{"formula": "rhombohedral HgBSe", "sg": "R-3m, rhombohedral", "xc": "r2SCAN+rVV10, from the Fermi surface", "mean free-carrier plasma frequency ωpl [eV]": 1.47}
{"formula": "spinel MgRh2O4", "sg": "Fd-3m, cubic", "case": "temperature: 300", "xc": "Boltzmann equation in r2SCAN", "isotropic average of the lattice thermal conductivity tensor at 300 K (Boltzmann transport, r2SCAN meta-GGA) [W/m-K]": 55.90, "κ_lat along the lowest-conductivity axis (T = 300 K, BTE, r²SCAN) [W/m-K]": 55.90, "max/min LTC anisotropy at 300 K (DFT-r2SCAN + BTE)": 1.00, "r2SCAN Boltzmann-equation mean phonon linewidth relative to frequency at 300 K [%]": 0.46, "fractional contribution of intermode tunnelling to κph at T = 300 K from the phonon Boltzmann equation in r2SCAN [%]": 0.69}
{"formula": "TiNbO3N", "sg": "P21", "xc": "r2SCAN with the gap of HSE06, with independent particles", "imaginary part of the film's refractive index at 532 nm": 0.00, "532 nm refractive index (RI) of the film": 2.85}
{"formula": "hexagonal Pd6SiSb2", "sg": "P-62m, hexagonal", "xc": "r²SCAN", "V/N [Å³/atom]": 16.4}
{"formula": "tetragonal BaSrF4", "sg": "P4/mmm, tetragonal", "xc": "r²SCAN", "shear modulus G [GPa]": 30, "Young modulus [GPa]": 78}
{"formula": "hexagonal Mo2CrHg3B6P12", "sg": "P-62m, hexagonal", "xc": "HSE", "volumetric mass density [g/cm3]": 6.11, "decomposition energy ΔEd (compound minus competing phases) [meV/atom]": 137}
{"formula": "hexagonal Ni2MnS3", "sg": "P63/mmc, hexagonal", "xc": "r²SCAN", "shear modulus G [GPa]": 56, "Young modulus [GPa]": 142}
{"formula": "monoclinic SrThV2O8", "sg": "P21/c, monoclinic", "xc": "r2SCAN+U", "shear modulus G [GPa]": 49, "Young modulus [GPa]": 131}
{"formula": "orthorhombic Cu2TiTe3", "sg": "C222, orthorhombic", "xc": "r2SCAN+rVV10", "V/N [Å³/atom]": 25.9, "experiment": "Cu2TiTe3 (C2/m): volume 22.98 Å³/atom (diffraction)"}
{"formula": "1T-ZrTe2", "sg": "P-3m1, trigonal", "xc": "r²SCAN", "V/N [Å³/atom]": 32.5}
{"formula": "orthorhombic LaBiO2Te", "sg": "Cmcm, orthorhombic", "xc": "r²SCAN", "remark": "with spin-orbit coupling", "decomposition energy ΔEd (compound minus competing phases) [meV/atom]": 76}
{"formula": "pyrochlore La2Sn2O7", "case": "wavelength: 193, thickness: 1200, diameter: 40, bias: 3, gap: HSE06, bands: semilocal", "xc": "AMSET (on r2SCAN's bands)", "electron mobility in the photodiode [cm²/Vs]": 85.1, "hole drift mobility in the photodiode [cm²/Vs]": 7.3}
{"formula": "Pb4Bi3", "sg": "I-43d", "case": "(100) surface", "xc": "r2SCAN+rVV10", "vacuum work function [eV]": 3.93}
{"formula": "monoclinic ScBO3", "sg": "P21/c, monoclinic", "case": "temperature: 300", "xc": "Boltzmann equation in r2SCAN", "mean phonon Γ/ω (r2SCAN, 300 K) [%]": 6.8}
{"formula": "K3La2AsS2", "sg": "R-3m", "xc": "r²SCAN", "volumetric mass density [g/cm3]": 2.82, "decomposition energy ΔEd (compound minus competing phases) [meV/atom]": 18, "cohesion energy [eV/atom]": 3.94, "DOS at EF [per eV per atom]": 0.37}
{"formula": "orthorhombic ScAl2N3", "sg": "Cmc21, orthorhombic", "xc": "r2SCAN, for one domain at 0 K", "unsigned longitudinal piezoelectric modulus d in the c direction [pC/N]": 19.8}
{"formula": "orthorhombic KNaHg2Sb2Te6", "sg": "Pmn21, orthorhombic", "xc": "r2SCANh", "net magnetization [Bohr magnetons per atom]": 0.00}
{"formula": "tetragonal Mo2Tc", "sg": "I4/mmm, tetragonal", "xc": "r²SCAN", "charge-current spin polarization Pj (majority spin positive) [%]": 0.00, "lowest plasma frequency ωp along any direction [eV]": 8.03, "ωp (maximum over directions) [eV]": 8.66, "resistivity–mean free path product [10⁻¹⁶ Ω m²]": 5.2, "best-axis ρλ product [10⁻¹⁶ Ω m²]": 4.9, "resistivity–mean free path product along the least favorable axis [10⁻¹⁶ Ω m²]": 5.9}
{"formula": "monoclinic Li2VO2Cl", "sg": "C2/m, monoclinic", "xc": "r2SCAN+U", "E_f [eV/atom]": -2.21}
{"formula": "monoclinic Hf3Ti2Nb5O15N5", "sg": "P21, monoclinic", "xc": "HSE", "net magnetization [Bohr magnetons per atom]": 0.00}
{"formula": "tetragonal Cu3Ag", "sg": "P4/nmm, tetragonal", "xc": "r²SCAN", "r²SCAN fraction of the positive part of CTE(300 K) compensated by modes with γi < 0 [%]": 0.00, "direction-averaged CLTE at 300 K (full QHA with r2SCAN) [×10⁻⁶ K⁻¹]": 19.5, "Young's modulus × (r2SCAN average linear CTE at 300 K)² [J/(m³ K²)]": 27.8}
{"formula": "monoclinic BaSnGeSbAs", "sg": "Pm, monoclinic", "xc": "HSE", "net magnetization [Bohr magnetons per atom]": 0.00}
{"formula": "baddeleyite-type NbON", "sg": "P21/c", "xc": "an optimally tuned hybrid (PBE-based, with a spin-orbit correction)", "calculated difference between the minimum direct gap and the fundamental gap with the optimally tuned hybrid functional [eV]": 0.12}
{"formula": "trigonal Nb2NiSe6", "sg": "P-3m1, trigonal", "xc": "r2SCAN+rVV10", "calculated energy gap [eV]": 0.00}